Task: estimate the PBEsol result for Al1 H1 Na1 P1 (P6₃mc).
Answer: lowest optical phonon at the zone centre (negative if imaginary) 80.34 cm⁻¹

Task: estimate the PBEsol result for ordered Ba₀.₇₅Sr₀.₂₅ZnO₂ (Pm).
Answer: mean electronic relative permittivity 4.520 and long-wavelength refractive index (mean over directions) 2.126

Q: What does HSE06 give for Pd2 Ta3 (I4/mmm) ((001)-plane biaxial strain: -1%) (remark: doubtful)?
A: The energy relative to the unstrained cell is 3.121 meV/atom.

Task: estimate the PET-MAD-S 1.6 (machine-learned potential) result for silver indium telluride (P-4m2).
Answer: mean lattice thermal conductivity at 300 K 1.979 W/(m K), lattice thermal conductivity across the c axis at 300 K 2.064 W/(m K), lattice thermal conductivity along the c axis at 300 K 1.810 W/(m K) and mean lattice thermal conductivity at 300 K with a single isotope of each element 1.986 W/(m K)
As measured, AgInTe2 (I-42d) has a thermal conductivity of 1.57 W/(m K) (polycrystal, 295 K, less the electrons' part, laser flash). As measured, AgInTe2 (chalcopyrite, I-42d) has a thermal conductivity of 0.015 W/(cm K) and a thermal conductivity of 1.55 W/(m K).

Q: What does rev-vdW-DF2 give for K2LiIrBr6 (P-3m1) (remark: without LO-TO splitting)?
A: The top optical phonon is 297 cm-1.

Task: estimate the r2SCAN result for As1 C2 Si1 Ta4 (P-6m2).
Answer: phonon-limited resistivity at 300 K 19.0 μΩ cm

Task: estimate the PBEsol result for Ga2 La1 Pd2 Sc1 (P-3m1).
Answer: density of states within about 0.2 eV of the Fermi level 0.663 states/eV per atom, shear modulus (Hill average) 20.39 GPa, Young's modulus (Hill average) 57.10 GPa, elastic constant C11 182.0 GPa, elastic constant C12 101.3 GPa and elastic constant C13 59.27 GPa

Q: What does PBEsol give for GaAl2As3 (P3m1) (+1.6% biaxial strain in the (11-20) plane)?
A: The lowest optical phonon at the zone centre (negative if imaginary) is 58.98 cm⁻¹, the mean lattice thermal conductivity at 300 K is 33.66 W/(m K), the lattice thermal conductivity across the c axis at 300 K is 37.41 W/(m K), the lattice thermal conductivity along the c axis at 300 K is 26.15 W/(m K) and the mean lattice thermal conductivity at 300 K with a single isotope of each element is 33.95 W/(m K).

Task: estimate the LAK result for PdAuAg (I4mm).
Answer: density of states within about 0.2 eV of the Fermi level 0.356 states/eV per atom and mean Fermi velocity 7.848 10⁵ m/s

Q: What does SCAN+rVV10 give for In3 Nb1 O4 (Imm2)?
A: The calculated band gap is 1.46 eV.

Task: estimate the CHGNet 0.3.0 (machine-learned potential) result for Ga1 Li1 S1 Se1 (I2₁2₁2₁) ((001)-plane biaxial strain: +0.75%) (remark: without LO-TO splitting).
Answer: top optical phonon 266 cm-1

Task: estimate the PBEsol result for MgPbSeS (P1) (remark: doubtful: it relaxed to a cell whose proportions differ from the given one's by over 8%).
Answer: static permittivity 37.3

Q: What does r2SCAN give for ordered Mg₀.₅Zn₀.₅O (I4₁/amd) (-1.6% axial strain in the [001] direction)?
A: The mean lattice thermal conductivity at 300 K is 18.10 W/(m K), the lattice thermal conductivity across the c axis at 300 K is 18.02 W/(m K), the lattice thermal conductivity along the c axis at 300 K is 18.25 W/(m K) and the mean lattice thermal conductivity at 300 K with a single isotope of each element is 18.36 W/(m K).

Q: What does HSE06 give for barium indium tantalate (Fm-3m)?
A: The calculated smallest direct gap is 5.958 eV.

Task: estimate the PBEsol result for Al1 Hf1 Zn4 (P6/mmm).
Answer: bulk modulus 105 GPa

Q: What does r2SCAN give for BaZnGa (P63/mmc) (on the lattice of SrZnGa)?
A: The lowest optical phonon at the zone centre (negative if imaginary) is 72.06 cm⁻¹.

Q: What does GW (G₀W₀@r2SCAN) give for Al2 C1 S1 (P-4m2)?
A: The calculated smallest direct gap is 2.466 eV.

Task: estimate the HSE06 result for Ba1 La3 Pd1 (Pm-3m) (remark: doubtful: it includes the strain energy of another functional's geometry).
Answer: energy of formation -0.21 eV/atom

Q: What does EAM (force field) give for NiAl (P6/mmm) (remark: without LO-TO splitting)?
A: The top optical phonon is 319 cm-1.

Q: What does HSE06 give for Cr2 Mg1 O6 Sn1 (R3)?
A: The volume is 10.4 Å³/atom.

Q: What does PBEsol give for N1 Nb3 Pt1 (Pmmm)?
A: The volume is 14.5 Å³/atom.

Q: What does MACE-MPA-0 (machine-learned potential) give for Hf2 Ru1 Ta2 (I4/mmm) (remark: without LO-TO splitting)?
A: The top optical phonon is 157 cm-1.

Q: What does LDA give for C2 N2 S2 Zn1 (P2₁/c)?
A: The calculated band gap is 2.58 eV.

Task: estimate the PBEsol result for Cl6 Sn1 Zn1 (R-3).
Answer: lowest optical phonon at the zone centre (negative if imaginary) 63.00 cm⁻¹, mean electronic relative permittivity 4.520 and long-wavelength refractive index (mean over directions) 2.126

Q: What does mBEEF give for Cs2TeCl4IBr (I4mm)?
A: The energy of formation is -1.43 eV/atom.

Q: What does PBEsol give for Mg6 S1 Te5 (P31m)?
A: The birefringence (extraordinary less ordinary index) is 0.032.

Task: estimate the PBEsol result for Ga2 S1 Se2 (Cm).
Answer: bulk modulus 34 GPa

Task: estimate the r2SCAN result for Cd1 Cu2 Hf1 Se2 Te2 (Fmm2) ((001)-plane biaxial strain: +0.5%).
Answer: calculated band gap 0.95 eV

Task: estimate the PBEsol result for Au2 Ba1 Si1 (Pmmn).
Answer: elastic Debye temperature 126.2 K

Task: estimate the r2SCAN result for Cr2 Ti1 W1 (Fm-3m).
Answer: volume 13.6 Å³/atom

Q: What does rVV10 give for Bi3 In1 Se6 (R3m)?
A: The lowest optical phonon at the zone centre (negative if imaginary) is 19.23 cm⁻¹.

Q: What does r2SCAN+rVV10 give for Hf1 N4 V2 W1 (Pmm2)?
A: The density of states within about 0.2 eV of the Fermi level is 0.319 states/eV per atom.